Measurements on unstrained ZrO2 (tetragonal, P42/nmc) find a highest zone-centre phonon of 648 cm⁻¹ (powder, Raman spectroscopy). Calculations on tetragonal ZrO2 (biaxially strained by +2.4% in the (001) plane) with PBEsol (remark: without LO-TO splitting) yield an ω_max(Γ) of 626 cm-1.
Experimentally, unstrained SnO (litharge type (B10), P4/nmm) has a = 3.802, c = 4.836 Å (299 K). Experimentally, unstrained SnO (tetragonal, P4/nmm) has a density of 6.446 g/cm³. Calculations on tetragonal SnO (biaxially strained by -2.25% in the (001) plane) with PBE+D3(BJ) yield an a-axis lattice constant of 3.751 angstrom, a lattice constant c of 4.825 angstrom, a crystal density of 6.591 g/cm3, an average nearest-neighbor distance ⟨dNN⟩ of 2.220 angstrom, a minimum first-shell distance around O of 2.220 angstrom and a longest O bond length in the first coordination shell of 2.220 angstrom.